DFT results

| compound | space group | system | theory | remark | result | lab value |
|---|---|---|---|---|---|---|
| tetragonal Sn2InI5 | I4/mcm | - | r2SCAN+rVV10 | - | bulk modulus 16 GPa | - |
| Ag2InGaTe4 | I-4 | - | AMSET without the carriers' screening of phonons (r2SCAN's bands fitted to HSE06's, with spin-orbit coupling) | - | Seebeck coefficient with 10¹⁹ holes per cm³ at 600 K by AMSET 347 μV/K; rate at which polar phonons scatter holes in the pure crystal at 600 K 58.7 per ps | - |
| hexagonal MoTiC2 | P63/mmc | - | r²SCAN | - | density 6.91 g/cm³; energy above competing phases -5 meV/atom; cohesive energy 7.01 eV/atom; states at Fermi level 0.08 per eV per atom | - |
| orthorhombic Na2CsP | Pmmn | - | HSE | - | formation energy -0.32 eV/atom | - |
| orthorhombic Ga2Ta4C | Pbam | - | r²SCAN | - | phonon-limited resistivity at 300 K 45.5 μΩ cm | - |
| tetragonal ZnBeSi2As4 | I-4 | - | PBEsol, with HSE06's band energies | - | acoustic phonons' share of the electrons' resistance, to the nearest 5% 20 %; momentum relaxation time of electrons 87 fs; electron mobility from full matrix elements, along the best axis 440 cm²/(V s); size of the Seebeck coefficient with 10¹⁸ electrons per cm³, by that model 440 μV/K; electrons' density-of-states mass on HSE06's bands 1.00 mₑ; electron mobility in the basal plane, where the crystal is tetragonal, trigonal or hexagonal 440 cm²/(V s) | - |
| hexagonal ZnHf5Sb3 | P63/mcm | - | r2SCAN+rVV10 | - | width of the hyperbolic range of photon energy 0.00 eV; chroma C* 5; lightness L* 78; redness a* 1; yellowness b* 5; least plasma energy over polarisations 2.68 eV | - |
| AlGeO3 | P-31m | gap: HSE06, wavelength: 171, thickness: 500 | r2SCAN with independent particles and HSE06's gap, where absorption reaches 1 per μm | - | photon energy at which absorption reaches 1 per μm 5.07 eV | - |
| orthorhombic Al2NiY | Cmcm | - | r²SCAN | - | formation energy -0.68 eV/atom | - |
| cubic IrMo3 | Pm-3n | - | r²SCAN | - | spin polarisation of the current, negative for the minority spin 0.00 %; lowest plasma frequency of any direction 4.46 eV; highest plasma frequency of any direction 4.46 eV; resistivity times mean free path 9.0 10⁻¹⁶ Ω m²; resistivity times mean free path, along the best axis 9.0 10⁻¹⁶ Ω m²; resistivity times mean free path, along the worst axis 9.0 10⁻¹⁶ Ω m² | - |
| monoclinic V3ErBa2O11 | P21/c | - | r2SCAN+U | 4f levels left out | calculated least direct gap 3.89 eV | - |
| tetragonal SnHgRb2Te4 | I-42m | temperature: 600, bands: hse06, carriers: electrons, doping: 19 | strained cells' levels (r2SCAN, without spin-orbit coupling) | - | electrons' deformation potential 1.2 eV | - |
| orthorhombic CdMgSe2 | Pna21 | carriers: electrons | a model fitted to full electron-phonon transport (PBEsol, on bands fitted to HSE06's) | - | best power factor with electrons, as a mean over directions, by a model fitted to full matrix elements 4.1 μW/(cm K²) | - |
| orthorhombic ZrCuKS3 | Cmcm | - | AMSET (on r2SCAN's bands) | - | mobility of electrons in the photodiode 8.8 cm²/(V s); mobility of holes in the photodiode 16.0 cm²/(V s) | - |
| monoclinic Mn5O8 | C2/m | (31-1) face | r2SCAN+U | - | surface energy 0.96 J/m2 | - |
| antiperovskite Mn4N | - | - | r²SCAN | - | shear modulus 92 GPa; Young's modulus 224 GPa | - |
| tetragonal ZnAuNb3 | I4mm | (110) face | r²SCAN | - | work function 4.52 eV | - |
| rhombohedral ZnCd4O5 | R3m | - | HSE | - | formation energy -1.07 eV/atom | - |
| monoclinic Cu2PbO2 | C2/c | - | r2SCANh | - | volume 15.1 Å³/atom | volume = 15.08 Å³/atom (diffraction) |
| tetragonal Pt6FeTa | P4/mmm | - | r²SCAN | - | shear modulus 96 GPa; Young's modulus 255 GPa | - |
| monoclinic ZnHg2Te3 | Cc | - | HSE | - | calculated least direct gap 0.59 eV | - |
| cubic Sc3SbTe3 | Pm-3m | - | r²SCAN | - | bulk modulus 60 GPa | - |
| monoclinic ZrSc3N3 | C2/m | spin-orbit: if heavy | anisotropic Eliashberg theory in r2SCAN | - | superconducting temperature by anisotropic Eliashberg theory in r2SCAN, with any correction for spin-orbit coupling 2.2 K | - |
| monoclinic YScO4 | Cm | - | HSE | - | calculated least direct gap 5.62 eV; calculated band gap with spin-orbit coupling 5.44 eV | - |
| rhombohedral BaCs4I5 | R-3m | - | r2SCAN, from the Fermi surface | - | mean plasma frequency 1.54 eV | - |
| cubic RuMg2H6 | Fm-3m | - | HSE | - | calculated band gap 4.54 eV | - |
| cubic Ga4In3Sr11 | Fm-3m | - | GGA-PBEsol | - | net magnetic moment 0.00 μB/atom | - |
| monoclinic Pt7Rh2 | C2/m | (310) face | r2SCAN+rVV10 | - | work function 5.64 eV | - |
| wittichenite-type Cu3SbS3 | - | - | r²SCAN | - | calculated band gap 1.22 eV | Cu3SbS3 (I-43m): band gap = 1.0 eV (approximate) |
| cristobalite-type BAsO4 | I-4 | - | HSE | - | calculated least direct gap 7.30 eV; calculated band gap with spin-orbit coupling 6.86 eV | - |
| tetragonal InBa2O4 | I4/mmm | - | r2SCAN+rVV10 | - | density 6.43 g/cm³; energy above competing phases 60 meV/atom; cohesive energy 5.00 eV/atom; states at Fermi level 0.34 per eV per atom | - |
| alpha-MoMnO4 | C2/m | gap: own, wavelength: 589, thickness: 30 | r2SCAN+U with independent particles and r2SCAN+U's gap, at 589 nm | - | refractive index at 589 nm, if that lies below the direct gap 2.29; birefringence at 589 nm, if that lies below the direct gap 0.091 | - |